DFT results

BaSr3Ag4 (space group Pm) by r²SCAN → formation energy per atom -0.28 eV/atom
Hf2Pb2C (space group R-3m) by vdW-DF-cx → formation energy per atom -0.47 eV/atom
Sc$_3$CsTe$_5$ (space group C2/m, No. 12) by r²SCAN+rVV10 → formation energy per atom -1.50 eV/atom
FeSbO$_4$ (space group P-42$_1$m, No. 113) by HSE → formation energy per atom -1.55 eV/atom
Ni2Cu2Zn3Ge (space group P4/mmm) by r²SCAN+rVV10 → formation energy per atom -0.15 eV/atom
B2S3 (space group C2/m) by optB86b-vdW → formation energy per atom -0.35 eV/atom; vs experiment: B2S3 (phase not stated): formation enthalpy -252 kJ/mol (298 K)
GaZnPt (space group Pnma, No. 62) by r²SCAN+rVV10 → formation energy per atom -0.55 eV/atom
Li3NbO4 (space group I-43m) by HSE → formation energy per atom -2.50 eV/atom
Ga$_2$CaSiAs$_4$ (space group I-42m, No. 121) by r²SCAN → formation energy per atom -0.44 eV/atom
InZn$_4$AsSe$_4$ (space group P1, No. 1) by r²SCAN+rVV10 → formation energy per atom -0.69 eV/atom
FeSc (space group Pm-3m, No. 221) by r²SCAN → formation energy per atom 0.11 eV/atom
NiNbO4 (space group P-1) by r²SCAN → formation energy per atom -2.07 eV/atom
MnNi$_3$O$_4$ (space group I4/mmm, No. 139) by r²SCANh → formation energy per atom -1.60 eV/atom
orthorhombic PtSi by r²SCAN+rVV10 → formation energy per atom -0.69 eV/atom; vs experiment: formation enthalpy -120 kJ/mol (298.15 K)
In$_4$Zr$_9$C$_6$ (space group R-3m, No. 166) by r²SCAN → formation energy per atom -0.81 eV/atom
TaHf$_4$Ba$_5$N$_{10}$ (space group P4/n, No. 85) by r²SCAN → formation energy per atom -1.50 eV/atom
In$_3$Zr$_7$N$_2$ (space group Cmmm, No. 65) by r²SCAN → formation energy per atom -0.88 eV/atom
AuKTe (space group P6$_3$/mmc, No. 194) by r²SCAN → formation energy per atom -0.78 eV/atom
Re$_3$WZr$_2$ (space group R-3m, No. 166) by r²SCAN → formation energy per atom -0.34 eV/atom
TiCu$_3$Te$_4$ (space group P-43m, No. 215) by r²SCAN+rVV10 → formation energy per atom -0.37 eV/atom
CrSr$_{16}$Te$_{15}$O$_{64}$ (space group P2, No. 3) by r²SCAN → formation energy per atom -2.01 eV/atom
Lu2ScSiC (space group Cmcm) by r²SCAN → formation energy per atom -0.67 eV/atom
BiAsSe$_3$ (space group Pnma, No. 62) by HSE06+D3 → formation energy per atom -0.24 eV/atom
AlFeN (space group P4/nmm, No. 129) by r²SCAN → formation energy per atom -0.65 eV/atom